Compound	Symmetry	Case	Method	Remark	Result	measured
Ta	Im3̄m	aluminum diffusion via vacancies, Ta-site substitutional–vacancy pair, vacancy also on the Ta site	RPBE on r2SCAN geometries	not checked against measurements	migration barrier (in all three dimensions) 0.83 eV; top of the highest hop in which the guest moves (above the lowest guest-vacancy pair) 0.74 eV; solute-vacancy binding energy (positive if they attract) 0.37 eV	-
anatase TiO₂ with 4 Ti replaced by Te in a supercell of 8 formula units	-	one special quasirandom structure, stress-free, space group P1, axes of the ideal anatase cell ordered a ≤ b	LDA	not checked against measurements; the anatase cell is partly reconstructed; functionals give different forms of the anatase cell; includes local shifts around the defects	mean polar displacement of Ti along a 0.322 Å; mean polar displacement of Ti along b 0.112 Å; mean polar displacement of Ti along c 0.229 Å	-
Pt_5 cluster on hydroxylated α-Al₂O₃(0001) with 15.3 bridging OH groups per nm²	-	most stable three-dimensional or standing geometry	r2SCAN+rVV10	-	shortest Pt-Pt distance within the cluster 2.39 Å; shortest distance to a surface O atom 2.09 Å; net Bader charge on the cluster -0.21 e; net Hirshfeld spin moment on the cluster 2.1 μB; adhesion energy against the free cluster frozen in this shape (positive if bound) 3.64 eV	-
gas-phase oxidative-addition pathway from Rh(CH₂CHCH₂)(CO)₂ + Si₂H₆ to Rh(CH₂CHCH₂)(SiH₃)₂(CO)₂	-	-	PW6B95-D3(BJ)//ωB97X-D3(BJ)	the same calculation in ωB97M-V missed its lab check on transition metals' reaction enthalpies	reaction enthalpy at 298 K -53.3 kJ/mol	-
antipolar o-HfO₂ (Pbca) with Te substituted at 3.12% of the cation sites	-	zero external stress, random alloy modelled by one Hf₃₁TeO₆₄ SQS	r2SCAN+rVV10	not checked against measurements	energy relative to the polar Pca21 phase -14.7 meV per formula unit	-
amorphous Ta₂O₅ with 4.7 OH per 100 Å² of surface	-	reaction MoCl5 → MoCl4* + Cl* at a full inhibitor layer of acetic acid (bound by AcOH + OH* → C2H3O2* + H2O; 3.9 per nm²), less one molecule per cell,, 1.27 nm² periodic slab, gas held at 10 Pa	transition-state theory on rev-vdW-DF2//r2SCAN+rVV10	not checked against measurements; in the adsorbed product the ligand only bridges to the surface; one patch of a glass that a learned potential made; the product can fall back, so it assumes a further step that takes 1 s; the slab has a lower form; with estimated vibrations	log10 of the net rate per site in s⁻¹, ignoring competing reactions (250 °C) -7.7; log10 of the net rate per site in s⁻¹, ignoring competing reactions (400 °C) -8.4; log10 of the net rate per site in s⁻¹, ignoring competing reactions (550 °C) -9.3	-
a-InGaZnO₄ cooled at a rate of 270 × 10¹² K/s	-	O atom (bonded to 1 Ga and 2 Zn; 2.78 Å from the defect) at interstitial H (charge -1; as H on metal; nearest metals Ga at 1.6 Å, Ga at 2.0 Å, In at 2.6 Å, Zn at 3.5 Å and Zn at 3.5 Å)	HSE06 on r2SCAN geometries	such values missed their lab check; a learned potential made the glass; usually not the lowest form at this charge	quadrupole coupling C_Q of ¹⁷O 5.42 MHz	-
metal stack of fcc Cu(111), 2 atomic planes of hexagonal close-packed Ru(0001), and fcc Cu(111)	-	films in order from the bottom, supercell of 13/12/13 surface cells, strained ≤ 1.8% to match, close-packed rows of each film at 16° then 16° to those of the film below, no misorientation between the two leads	r2SCAN	an idealized interface	interlayer spacing (between the Ru and the upper Cu) 2.29 Å; shortest Ru-Cu distance (between the Ru and the upper Cu) 2.47 Å	-
diamond cubic Si	-	Sn_Si–Nᵢ, charge 0, spin 1/2, about Cs symmetry, nucleus: Si with 3 Si at 2.34 to 2.37 Å and 1 Sn at 2.64 Å, 5.77 Å from the atom with the most spin	PBEsol on HSE06 geometries	sensitive to the k-mesh	net spin on the atom (in its Voronoi cell) 0.066 electrons	-
arsenic–hafnium neutral-atom pair in isolation	-	most stable electronic state found within the spin-unrestricted approach	scalar-relativistic r2SCAN	-	net number of unpaired spins (0.35 Å apart) 1; net number of unpaired spins (0.4 Å apart) 1; net number of unpaired spins (0.45 Å apart) 1; net number of unpaired spins (0.5 Å apart) 1; net number of unpaired spins (0.6 Å apart) 1; net number of unpaired spins (0.7 Å apart) 1	-
unsupported 8-cation-layer (011) slab cleaved from ferroelectric o-ZrO₂ (Pca21)	-	polar c axis, 3 O replaced with F (2 F per O) on each face of a 38 Å² surface cell	r2SCAN+rVV10	not checked against measurements	mean bond length of F bound to 1 cation (at the polarization's negative face) 1.90 Å; mean Bader charge of F bound to 1 cation (at the polarization's negative face) -0.67 e; mean bond length of F bound to 3 cations (at the polarization's negative face) 2.29 Å; mean Bader charge of F bound to 3 cations (at the polarization's negative face) -0.79 e; mean bond length of O bound to 3 cations (at the polarization's negative face) 2.08 Å; mean Bader charge of O bound to 3 cations (at the polarization's negative face) -1.26 e	-
cyclo[CH(SiH2)CHCHCHCH] adsorbed on Si-terminated C49-TiSi2(021) (axes a < c < b)	-	-	r2SCAN+rVV10//rev-vdW-DF2	the same calculation in rev-vdW-DF2 missed its lab check	formation energy (against SiH4(g), CH4(g) and H2(g)) 5.21 eV	-
single Zn adatom on freestanding single-layer h-BN with an N-centred tetravacancy (central N and its three neighbours removed)	-	adatom binding site, substrate supercell of 68 atoms	r2SCAN+rVV10	-	highest filled level relative to the vacuum (on the atom's side) -6.04 eV; lowest empty level relative to the vacuum (on the atom's side) -5.43 eV	-
1,3-cyclohexadiene adsorbed on Ru(101̄5)	-	1.69 nm² cell, chd: 1,3-cyclohexadiene	rev-vdW-DF2	not checked against measurements; at best metastable in rev-vdW-DF2; a forced packing, past saturation	mean adsorption energy per adsorbate (negative if bound) (4.1 per nm²) -1.31 eV	-
zinc blende InAs	F4̄3m	point defect Fe_In, charge-neutral, N↑ − N↓ = 5	PBEsol (partly with r2SCAN force constants) + T-matrix and Boltzmann transport	the same calculation in r2SCAN missed its lab check; leaves out scattering by the defect's spin or reorientation; the host's gap nearly or wholly closes in this functional	threshold defect concentration (lowering the lattice thermal conductivity at 300 K by 10%) 2.6e+19 cm⁻³; threshold defect concentration (lowering the lattice thermal conductivity at 300 K by 50%) 4.3e+20 cm⁻³	-
single N-for-O substitution in an amorphous oxide with cation composition In:Ga:Zn = 5:1:6	-	at an O position whose bonds to Zn were 1.91, 1.93, 1.94 and 1.98 Å long before the defect was created	DD-PBE0	a learned potential made the glass; not checked against measurements, and a related check on crystals missed; one site in one model	reaction energy of filling the O vacancy (negative if favourable) (from ½N2, charge 0 when empty and -1 when filled, Fermi level at the conduction band minimum) 0.50 eV; reaction energy of filling the O vacancy (negative if favourable) (from ½N2, charge +2 when empty and -1 when filled, Fermi level at the conduction band minimum) -0.35 eV	-
reaction Al(CH3CH(CH2)CH3)2(CH2CHCH2)* → Al(CH3CH(CH2)CH3)(CH2CHCH2)* + CH3CH(CH2)CH3* on Al/Ni-terminated NiAl(110)	-	-	harmonic transition-state theory on rev-vdW-DF2	this method missed its lab check on barriers; the barrier may be far too high, as the path may not begin at the reactant's lowest pose	log10 of the forward rate constant in s⁻¹ (200 °C) 8.6; log10 of the forward rate constant in s⁻¹ (300 °C) 9.3; log10 of the forward rate constant in s⁻¹ (400 °C) 9.8; log10 of the backward rate constant in s⁻¹ (300 °C, per site at unit coverages) 8.3; log10 of the reaction probability per collision from the gas (300 °C) 0.0	-
Al	Fm3̄m	-	r2SCAN	-	volume 16 Å³ per atom	volume 16.41 Å³/atom (diffraction)
amorphous In-Zn mixed oxide with a molar In-to-Zn ratio of 1:1	-	O atom (bonded to 2 In and 2 Zn; 2.56 Å from the defect) at an O vacancy holding two H (charge +2; as one H on metal and a hydroxyl; the missing O was bonded to 4 In; nearest metals In at 1.9 Å, In at 2.2 Å, In at 2.3 Å, In at 2.3 Å and Zn at 3.5 Å)	HSE06 on r2SCAN geometries	such values missed their lab check; a learned potential made the glass	quadrupole coupling C_Q of ¹⁷O -2.21 MHz	-
gaseous W(NtBu)2H2	-	-	PBE0-D3(BJ)	-	W-N distance (centre to ligand) 1.736 Å; W-H distance (centre to ligand) 1.733 Å; intrinsic atomic orbital charge on the central W 1.22 e; Bader charge on the central W 2.22 e	-
the gas-phase dissociative ionization e⁻ + Si(NEt2) → Si⁺ + NEt2 + 2 e⁻	-	-	r2SCAN-D4//ωB97X-D3(BJ)	not checked against measurements	thermochemical threshold energy at 0 K 12.03 eV	-
a single Cu adatom on Mo(110) under 1.5% of biaxial tension	-	-	transition-state theory on r2SCAN+rVV10	not checked against measurements	rate per path of hopping in the easiest direction (25 °C) 2.5e+07 s⁻¹; rate per path of hopping in the easiest direction (100 °C) 2.1e+08 s⁻¹; rate per path of hopping in the easiest direction (250 °C) 2.4e+09 s⁻¹; rate per path of hopping in the easiest direction (400 °C) 9.4e+09 s⁻¹	-
AlN(101̄0) with each surface Al terminated by one F and each surface N by one H	-	etch step *AlF + *NH + HF(g) + HF(g) → *AlF-F + *NH-H + HF(g) (HF splitting its H-F bond over AlF and NH, with a second HF as the proton's relay), 0.93 nm² surface cell	transition-state theory on RPBE//r2SCAN+rVV10	not checked against measurements; the products lie above the transition state	log10 of the rate constant of crossing the barrier in s⁻¹ (from the adsorbed state, 25 °C) -26.9	-
monoclinic HfO2	P21/c	Ni on Hf's site, charge +2, spin 1, about C1 symmetry, nucleus: Hf with 7 O at 2.01 to 2.28 Å, 4.04 Å from the atom with the most spin	DD-PBE0 on HSE06 geometries	hardly checked against measurements for such a metal; a lower, rearranged state exists; the isotropic part lacks core polarization	isotropic ¹⁷⁷Hf hyperfine coupling a -10.0 MHz; axial ¹⁷⁷Hf hyperfine coupling b (A∥ = a + 2b) 0.31 MHz	-